First-principles data

LAK predicts that Rb2CdZrO4 (I-4, #82) has a computed lowest direct bandgap of 3.566 eV.
PBEsol predicts that K3GeSe3 (C2/m) (-1.2% biaxial strain in the (010) plane) has a computed lowest direct bandgap of 1.945 eV.
r2SCAN0 gives Ba4Hf3O10 (I4/mmm, #139) (under an applied pressure of 8 GPa) a computed lowest direct bandgap of 6.450 eV.
PBE0 predicts that BeZnTe2 (P-4m2, #115) has a computed lowest direct bandgap of 3.501 eV.
GLLB-SC predicts that Ag2CdSiS4 (Pmn2_1, #31) (strained +1.2% in shear between [010] and [100]) has a computed lowest direct bandgap of 2.399 eV. In the lab, unstrained Ag2CdSiS4 (Pmn21) shows a band gap of 2.56 eV (powder, diffuse reflectance).
B3PW91 gives AuSbTe (C2/c, #15) a computed lowest direct bandgap of 1.186 eV.
r2SCANh gives NaBiHf2O6 (R3) (+3% uniaxial strain along [11-20], other dimensions held) a computed lowest direct bandgap of 4.529 eV.
TASK predicts that B3As2Sb (Imm2, #44) has a computed lowest direct bandgap of 1.853 eV.
TM predicts that ScSi2NbO8 (I-4m2, #119) has a computed lowest direct bandgap of 3.128 eV.
HSE06 gives Tl2NaIrF6 (Fm-3m, #225) a computed lowest direct bandgap of 3.600 eV.
MS0 predicts that GaBiTe2 (R-3m, #166) (remark: doubtful: the gap is so narrow that the bands may be crossed or inverted) has a computed lowest direct bandgap of 0.077 eV.
BEEF-vdW predicts that SiGe (Fmmm, #69) (remark: doubtful: the gap is so narrow that the bands may be crossed or inverted) has a computed lowest direct bandgap of 0.299 eV.
DD-PBE0 gives GaAl3As3Sb (R3m) a computed lowest direct bandgap of 1.123 eV.
GW (G0W0 from r2SCAN) gives Be2PN3 (Cmc2_1, #36) a computed lowest direct bandgap of 7.062 eV.
r2SCAN gives Ga6Si5 (R-3c, #167) (in the unit cell of Al6Si5) a computed lowest direct bandgap of 0.426 eV.
MVS gives Ba6TiO8 (Fm-3m) a computed lowest direct bandgap of 2.626 eV.
TASK predicts that CuInSnS4 (I-4, #82) has a computed lowest direct bandgap of 1.514 eV. As measured, CuInSnS4 (I-4) has a band gap of 1.4 eV (nanostructure, UV-vis absorption).
r2SCAN gives KSnH (Ama2, #40) (biaxially strained by -3% in the (001) plane) a computed lowest direct bandgap of 0.503 eV.
DD-r2SCANH gives Hf3N4 (Fd-3m) a computed lowest direct bandgap of 2.149 eV. Measurements on Hf3N4 (I-43d) find a band gap of 2.05 eV (soft X-ray absorption and emission spectroscopy).
AM05 gives Rb4KH5 (R-3m, #166) a computed lowest direct bandgap of 2.912 eV.
SCAN+rVV10 predicts that Fr2CuAgTiS4 (C222, #21) ([010] axis strained uniaxially by -2%) has a computed lowest direct bandgap of 2.283 eV.
GLLB-SC predicts that moly disulfide (P-6m2, #187) has a computed lowest direct bandgap of 2.139 eV.
HISS predicts that Sn5SSe3Te (R3m) (+0.75% uniaxial strain along [0001]) has a computed lowest direct bandgap of 0.462 eV, a strain energy per atom of 0.089 meV/atom and a uniaxial stress (tension positive) of 0.128 GPa.
r2SCAN+D3(BJ) gives LaZnPO (R-3m, #166) (in the unit cell of YZnPO) a computed lowest direct bandgap of 1.782 eV. When unstrained LaZnPO (P4/nmm) is measured, the band gap is 1.5 eV (approximate).